Simulation summary

| Crystal | Space group | Case | lab value | Functional | Remark | Result |
|---|---|---|---|---|---|---|
| ordered W₀.₇₅Mo₀.₂₅O₃ | P4mm | ε_biax = -2% in the (001) plane | - | DFT (PBEsol) | - | lattice constant a 5.214 Å; lattice constant c 8.048 Å; density 6.371 g/cm³; mean distance to the nearest neighbour 1.807 Å; shortest distance from W to its first shell of neighbours 1.742 Å; longest distance from W to its first shell of neighbours 1.880 Å |
| lanthanum yttrium oxide (LaYO₃) | P3m1 | same cell size and shape as LaScO₃ | - | HSE06 hybrid DFT | - | calculated smallest direct gap 6.082 eV |
| TiTa₂Ge₂Si₄ | C2 | - | - | MACE-MPA-0 (machine-learned potential) | without LO-TO splitting | highest zone-center phonon 364 cm-1 |
| Fe₂Co₃Pt₃ | P4̄m2 | +1.5% shear deformation between [001] and [100] | - | PET-OMat-S (machine-learned potential) | - | energy relative to the unstrained cell 1.323 meV/atom; shear stress 2.221 GPa |
| WVC₂ | Pmm2 | - | - | PET-OMat-S (machine-learned potential) | - | lowest optical phonon at the zone centre (negative if imaginary) 215.1 cm⁻¹ |
| In2Ga2AlSb5 | R3m | - | - | PET-OMat-S (machine-learned potential) | - | bulk modulus 42 GPa |
| B20 ruthenium monosilicide | - | ε_biax = +0.75% in the (001) plane | - | CHGNet 0.3.0 (machine-learned potential) | without LO-TO splitting | highest zone-center phonon 197 cm-1 |
| ordered Mg₀.₅Zn₀.₅In₂O₄ | F4̄3m | - | - | PW91 | without LO-TO splitting | highest zone-center phonon 568 cm-1 |
| Mg₃Ir | P6₃/mmc | - | volume 18.43 Å³/atom (diffraction) | DFT (PBE) | - | volume 17.6 Å³/atom |
| Sr₄Ni₉O₁₇ | C2 | - | - | PBE+U | - | magnetic moment 0.47 μB/atom |
| Sr₃Ge₂As₄ | P2₁/c | ε_biax = -1% in the (001) plane | - | DFT (PBEsol) | - | longest distance from Sr to its first shell of neighbours 3.620 Å; strain normal to the (001) plane 0.824 % |
| pyrite-type MgTe2 | Pa-3 | +0.75% biaxial strain in the (111) plane | - | DFT-LDA | - | energy relative to the unstrained cell 0.830 meV/atom; mean in-plane stress, positive in tension 0.621 GPa |
| Nowotny–Juza lithium zinc phosphide | - | ε_biax = +2% in the (001) plane | - | DFT (PBEsol) | - | calculated smallest direct gap 1.381 eV |
| titania (TiO₂) | Pca2₁ | same cell size and shape as HfO₂ | unstrained TiO2 (anatase, I41/amd): smallest direct gap 3.98 eV (experiment quoted from earlier work) | mBJ | - | calculated smallest direct gap 3.162 eV |
| NbP | P-6m2 | on the lattice of MoP | unstrained NbP (I41md): bulk modulus 207 GPa (synchrotron XRD in a diamond anvil cell) | DFT (PBEsol) | - | bulk modulus 292 GPa |
| In2PAs | P-4m2 | -1% uniaxial strain along [001] | - | SevenNet-l3i5+D3(BJ) (machine-learned potential) | without LO-TO splitting | highest zone-center phonon 321 cm-1 |
| Cu6Sn5 | C2/c | -3% biaxial strain in the (001) plane | - | r2SCAN meta-GGA | - | density of states within about 0.4 eV of the Fermi level 0.303 states/eV per atom; energy relative to the unstrained cell 17.02 meV/atom; mean in-plane stress, positive in tension -5.024 GPa |
| sodium tetrathiotantalate (Na₃TaS₄) | I4̄3m | - | - | DFT (PBEsol) | - | volume 22.2 Å³/atom |
| PbSrZr₂O₆ | P4/mmm | - | - | r2SCAN meta-GGA | doubtful | hole mass (harmonic mean over directions) 1.511 m_e |
| SnSi₂O₆ | C222 | ε_biax = +1.6% in the (001) plane | - | MACE-MPA-0 (machine-learned potential) | - | energy relative to the unstrained cell 2.435 meV/atom; mean in-plane stress, positive in tension 1.499 GPa |
| distrontium rhodate (Sr₂RhO₄) | I4/mmm | external pressure of 3 GPa | - | r2SCAN meta-GGA | - | density of states within about 0.2 eV of the Fermi level 0.303 states/eV per atom; spin polarisation near the Fermi level -86.87 %; largest spin moment on one atom 0.705 μB |
| strontium (Sr) | C2/m | - | Sr (fcc, Fm-3m): bulk modulus 11.6 GPa | DFT (PBEsol) | doubtful: differences from other cells or methods may come from unequal k-meshes, smearings or other settings | bulk modulus 13 GPa |
| ordered Ge₀.₃Si₀.₇ | Imm2 | - | - | GFN1-xTB (tight binding) | doubtful: the gap is so narrow that the bands may be inverted | electron effective mass 0.25 m_e |
| CsLiS | P6₃/mmc | - | - | r2SCAN meta-GGA | - | shear modulus (Hill average) 17.27 GPa; Young's modulus (Hill average) 42.27 GPa; elastic constant C11 49.33 GPa; elastic constant C12 13.91 GPa; elastic constant C13 12.66 GPa |